Computed values

As measured, AuCu (P4/mmm) has a = 2.8, c = 3.67 Å (diffraction). DFT (PBE) gives L10 AuCu (remark: doubtful: the k-mesh, or the interpolation on it, may be too coarse) a length of lattice vector a of 2.901 Å, a unit-cell parameter c of 3.566 Å and a distance from copper to the furthest atom in its first coordination sphere of 2.901 Å.

PBE+U predicts that W₂MnAlO₈ (Pc) has a length of lattice vector a of 5.125 Å, a unit-cell edge length b of 5.666 Å, a unit-cell parameter c of 10.47 Å and a β (conventional cell) of 117.7 °.

DFT (PBE) predicts that In₂GaAs₃ (I-4m2) (-1.6% equibiaxial strain in (001)) has a length of lattice vector a of 4.200 Å, a unit-cell parameter c of 18.43 Å, a volumetric mass density of 5.354 g/cc, a mean NN distance of 2.581 Å, a shortest In–X distance (X in the first shell) of 2.641 Å and a distance from indium to the furthest atom in its first coordination sphere of 2.647 Å.

DFT (PBEsol) predicts that a 2D slab of TiSnSSe₃ has a length of lattice vector a of 3.551 Å, a unit-cell edge length b of 6.481 Å, a mean NN distance of 2.528 Å and an out-of-plane distance between the outermost atoms of 3.144 Å.

DFT (PBE) predicts that Bi2TiMoO8 (C2) has a length of lattice vector a of 7.434 Å, a unit-cell edge length b of 11.54 Å, a unit-cell parameter c of 5.265 Å, a volumetric mass density of 7.060 g/cc, a mean NN distance of 1.929 Å and a β (conventional cell) of 134.1 °.

DFT (PBEsol) gives Ba₂Mn₃As₂O₂ (I-4m2) (-2% [110] uniaxial strain) a length of lattice vector a of 4.003 Å, a unit-cell parameter c of 20.15 Å, a volumetric mass density of 6.391 g/cc, a mean NN distance of 2.361 Å, a shortest Ba–X distance (X in the first shell) of 2.725 Å and a distance from barium to the furthest atom in its first coordination sphere of 2.735 Å.

r²SCAN+D3(BJ) gives WMo₃S₆Se₂ (Cm) (3 GPa) a length of lattice vector a of 24.83 Å, a unit-cell edge length b of 3.175 Å, a unit-cell parameter c of 5.497 Å, a volumetric mass density of 6.458 g/cc, a mean NN distance of 2.411 Å and a shortest Mo–X distance (X in the first shell) of 2.388 Å.

DFT (PBE) gives Ti3Co3SiGe2 (P-6) a length of lattice vector a of 6.112 Å, a unit-cell parameter c of 3.762 Å, a volumetric mass density of 6.737 g/cc and a mean NN distance of 2.422 Å.

DFT (PBE) predicts that In₃Ga₃Al₂N₈ (Cm) (+3% equibiaxial strain in (100)) has a length of lattice vector a of 22.21 Å, a unit-cell edge length b of 3.419 Å, a unit-cell parameter c of 5.939 Å, a volumetric mass density of 5.500 g/cc, a mean NN distance of 1.996 Å and a shortest N–X distance (X in the first shell) of 1.879 Å.

In experiments on ZrCoBi (F-43m), a = 6.174 Å (polycrystal, X-ray diffraction). DFT (PBEsol) gives half-Heusler ZrCoBi a length of lattice vector a of 6.140 Å, a volumetric mass density of 10.30 g/cc and a mean NN distance of 2.659 Å.

DFT (PBE) predicts that HfZrO₄ (Pmmn) (+3% [010] uniaxial strain) has a length of lattice vector a of 3.716 Å, a unit-cell edge length b of 3.545 Å, a unit-cell parameter c of 10.48 Å, a volumetric mass density of 8.026 g/cc, a mean NN distance of 2.075 Å and a shortest Zr–X distance (X in the first shell) of 2.060 Å.

PBE+D3(BJ) predicts that Ga₈Se₅S₃ (P3m1) (-1.5% equibiaxial strain in (0001)) has a length of lattice vector a of 3.651 Å, a unit-cell parameter c of 31.66 Å, a volumetric mass density of 4.767 g/cc, a mean NN distance of 2.409 Å, a shortest Ga–X distance (X in the first shell) of 2.358 Å and a distance from gallium to the furthest atom in its first coordination sphere of 2.450 Å.

DFT (PBE) gives WMoAl₁₀ (P312) (+1% equibiaxial strain in (0001)) a length of lattice vector a of 4.961 Å, a unit-cell parameter c of 8.840 Å, a volumetric mass density of 4.845 g/cc, a mean NN distance of 2.754 Å, a shortest Al–X distance (X in the first shell) of 2.747 Å and a distance from aluminum to the furthest atom in its first coordination sphere of 2.917 Å.

DFT (PBE) gives Ru₂Rh₃CoAl₆ (Pmmm) (-2% [001] uniaxial strain) a length of lattice vector a of 3.018 Å, a unit-cell edge length b of 4.219 Å, a unit-cell parameter c of 12.35 Å, a volumetric mass density of 7.727 g/cc, a mean NN distance of 2.535 Å and a shortest Rh–X distance (X in the first shell) of 2.494 Å.

DFT (r2SCAN) predicts that TaW₂MoN₄ (Amm2) has a length of lattice vector a of 2.878 Å, a unit-cell edge length b of 5.764 Å, a unit-cell parameter c of 9.995 Å, a volumetric mass density of 14.03 g/cc and a mean NN distance of 2.184 Å.

DFT (r2SCAN) gives KScTi₂O₆ (Amm2) (10 GPa) a length of lattice vector a of 7.566 Å, a unit-cell edge length b of 5.337 Å, a unit-cell parameter c of 5.496 Å, a volumetric mass density of 4.127 g/cc, a mean NN distance of 1.958 Å and a mean Ti-site bond distance (CN = 6) of 1.926 Å.